Calculated properties

SbTaCl8 (P2/m) by DFT-r2SCAN -> computed band gap 0.80 eV
Cr3TiS6 (R3) by DFT (LDA) -> computed band gap 0.00 eV
ordered GeS0.25Se0.75 (Pm), +1% axial strain along [001] at fixed cross-section by HSE06@PBE -> computed band gap 1.16 eV; vs observed: GeS0.25Se0.75 (alloy, Pnma): band gap = 1.27 eV (nanostructure, diffuse reflectance)
cuprite Cu2O by DFT-PBE -> computed band gap 0.47 eV; vs observed: band gap = 2.1 eV (direct)
HfSnS4 (P3m1) by DFT-HSE06 -> computed band gap 2.01 eV
Ge4SnC3 (P3m1), +0.5% biaxial strain parallel to (0001) by rev-vdW-DF2 -> computed band gap 0.00 eV
ordered Cd0.25Zn0.75S (P3m1), uniaxially strained by +2.4% along [1-100] by HSE06@PBE -> computed band gap 2.62 eV; vs observed: Cd0.25Zn0.75S (alloy, P63mc): band gap = 3.2 eV (film, optical absorption)
AlYN2 (P3m1) by DFT-PBEsol -> computed band gap 1.66 eV
LaRhSn3 (I4mm) by WC -> computed band gap 0.00 eV
MgSnO2 (Imma) by PBE+D3(BJ) -> computed band gap 1.61 eV
Sn2STe3 (P3m1), on the lattice of Mo2STe3 by DFT-PBE -> computed band gap 0.00 eV
Mg2CdZnO4 (Pm), +0.8% biaxial strain in the (001) plane by HSE06@PBE -> computed band gap 2.76 eV